Within vdW-DF2, Li3As (Pm-3n) (on the lattice of Li3P) is found to have a calculated energy gap of 1.07 eV.

ZnBaSiGe$_{2}$ (I4mm, #107) was studied in HSE, where its calculated energy gap equals 0.00 eV.

Cu$_{3}$YP$_{2}$ (P$\bar{3}$m1, #164) was studied in r²SCAN, where its formation energy equals -0.65 eV atom⁻¹.

Within SevenNet-l3i5 (machine-learned potential), AlCoIrZr (F$\bar{4}$3m, #216) (remark: without LO-TO splitting) is found to have a highest phonon wavenumber at q = 0 (without LO–TO splitting) of 194 cm^-1.

Within r²SCAN, MgTa2O6 (P42/mnm) is found to have a lowest Γ-point phonon frequency excluding acoustic modes (imaginary reported as negative) of 25.22 cm^-1, a relative permittivity ε$_{r}$ (electronic contribution, averaged over directions) of 4.684, a polarization-averaged long-wavelength refractive index of 2.164 and a signed birefringence (n$_{ε}$ − n$_{ω}$) of 0.098. In the lab, it shows a refractive index of 2.07 (in the basal plane, direct focusing in a polarizing microscope).

Hg$_{2}$GeSiAs$_{4}$ (I$\bar{4}$2m, #121) was studied in PET-MAD-S 1.6 (machine-learned potential), where its elastic stiffness c44 equals 41.56 GPa, its Hill-averaged Poisson ratio equals 0.310, its longitudinal wave velocity of the polycrystalline aggregate equals 3.932 km s⁻¹, its polycrystalline shear wave velocity equals 2.062 km s⁻¹ and its elastic-constant Debye temperature T$_{D}$ equals 235.1 K.

GaMg$_{2}$Zr (I4/mmm, #139) was studied in OFR2, where its atomic volume equals 20.0 Å^3/atom.

AlInB$_{2}$N$_{4}$ (Pm, #6) was studied in DD-RSH-CAM, where its calculated energy gap equals 3.92 eV.

Within SevenNet-0 (machine-learned potential), Ag$_{8}$TeF$_{6}$ (R$\bar{3}$, #148) is found to have an elastic stiffness c44 of 15.46 GPa, a Hill-averaged Poisson ratio of 0.393, a longitudinal wave velocity of the polycrystalline aggregate of 3.099 km s⁻¹, a polycrystalline shear wave velocity of 1.301 km s⁻¹ and an elastic-constant Debye temperature T$_{D}$ of 172.9 K.

Within r²SCAN, ordered Rb$_{1.5}$K$_{0.5}$S (P$\bar{4}$m2, #115) is found to have a low-frequency dielectric constant of 5.9.

half-Heusler TiPdSn (F-43m) was studied in LDA, where its atomic volume equals 18.6 Å^3/atom.

MgCN2 (R-3m) (+1% uniaxial strain along [0001]) was studied in r²SCAN, where its cell parameter a equals 3.246 Å, its lattice constant c equals 14.27 Å, its density equals 2.461 g/cm^3, its mean nearest-neighbour (NN) spacing equals 1.470 Å, its minimum first-shell distance around N equals 1.227 Å and its maximum distance from N to its first-shell neighbors equals 1.227 Å. In the lab, unstrained MgCN2 (R-3m) shows a = 3.273, c = 14.128 Å (powder X-ray diffraction).

Within HISS, alpha-gallium(III) nitride (shear strain of +4.5% between the [1$\bar{1}$00] and [11$\bar{2}$0] directions) (remark: without LO-TO splitting) is found to have a highest phonon wavenumber at q = 0 (without LO–TO splitting) of 745 cm^-1. In experiments on unstrained GaN (P63mc), the highest zone-centre phonon is 692 cm⁻¹ (300 K, inelastic x-ray scattering).

Within optB88-vdW, Al$_{3}$Ga$_{3}$Te$_{2}$SeS$_{3}$ (P31m, #157) is found to have an atomic volume of 25.7 Å^3/atom.

Within r2SCAN+D3(BJ)-ATM, Cs3RbPd2Te4 (C2) (at 4 GPa) is found to have a calculated energy gap of 0.89 eV.

Ag2B2SeS3 (P1) was studied in GGA-PBEsol, where its electron effective mass m* equals 0.67 m0.

Within GGA-PBEsol, Sn$_{2}$Zn$_{2}$GeO$_{8}$ (C2, #5) is found to have a relative permittivity ε$_{r}$ (electronic contribution, averaged over directions) of 4.355 and a polarization-averaged long-wavelength refractive index of 2.087.

Within r2SCAN+D3(BJ), Cd5Se3Te2 (R3m) (+1.5% uniaxial strain along [0001]) is found to have a strain energy of 1.210 meV atom⁻¹ and a σ (uniaxial, tension positive) of 0.849 GPa.

Within r2SCAN+SOC, MgPtPdSn (F-43m) (on the lattice of MgPtPdAl) is found to have a calculated energy gap of 0.00 eV.

MgRbSb (P4/nmm, #129) was studied in HSE, where its calculated energy gap equals 1.66 eV.

MgPb$_{3}$S$_{4}$ (R$\bar{3}$m, #166) was studied in LDA (remark: doubtful: the gap is so narrow that the bands may be inverted), where its electron effective mass m* equals 0.25 m0.

Within GGA-PBEsol, Sn$_{2}$Nb$_{3}$Hf (Amm2, #38) (remark: doubtful: it relaxed to a cell whose proportions differ from the given one's by over 8%) is found to have an incompressibility of 153 GPa.

Within HSE, Rb2TiCl6 (P-3m1) is found to have a calculated energy gap of 3.50 eV.

Within GW (G0W0 from r2SCAN), ordered AlP$_{0.25}$As$_{0.75}$ (Pmm2, #25) (uniaxially strained by -1.5% along [001]) is found to have a calculated direct gap E$_{g}$,dir of 2.134 eV.

PbK$_{2}$Se$_{2}$ (P$\bar{3}$m1, #164) was studied in r2SCAN+D3(BJ) (remark: doubtful: it includes the strain energy of another functional's geometry), where its formation energy equals -0.97 eV atom⁻¹.

AgAuCl$_{6}$ (P312, #149) (shear strain of +3.38% between the [0001] and [1$\bar{1}$00] directions) was studied in MACE-MPA-0 (machine-learned potential) (remark: without LO-TO splitting), where its highest phonon wavenumber at q = 0 (without LO–TO splitting) equals 276 cm^-1.

Al$_{7}$CuBa$_{2}$ (P$\bar{4}$m2, #115) was studied in SevenNet-0 (machine-learned potential), where its atomic volume equals 23.2 Å^3/atom.

Within r²SCAN, SnCoFe$_{4}$ (P4/mmm, #123) is found to have an atomic volume of 13.2 Å^3/atom.

Within r²SCAN, ordered Cs$_{1.5}$Rb$_{0.5}$Se (P$\bar{4}$m2, #115) is found to have a cell parameter a of 5.912 Å, a lattice constant c of 8.359 Å, a density of 3.649 g/cm^3 and a mean nearest-neighbour (NN) spacing of 3.610 Å.

Pt$_{2}$TaS$_{3}$Se$_{3}$ (P3m1, #156) (uniaxially strained by -2.4% along [1$\bar{1}$00]) was studied in optB86b-vdW, where its DOS near E$_{F}$ (about ±0.2 eV) equals 0.244 states/eV per atom.

Within r²SCAN, Ga$_{2}$AsBi (I$\bar{4}$2d, #122) is found to have a formation energy of -0.21 eV atom⁻¹.

InNi$_{2}$PdSb (P3m1, #156) (P = 10 GPa) was studied in GGA-PBEsol (remark: without LO-TO splitting), where its highest phonon wavenumber at q = 0 (without LO–TO splitting) equals 306 cm^-1.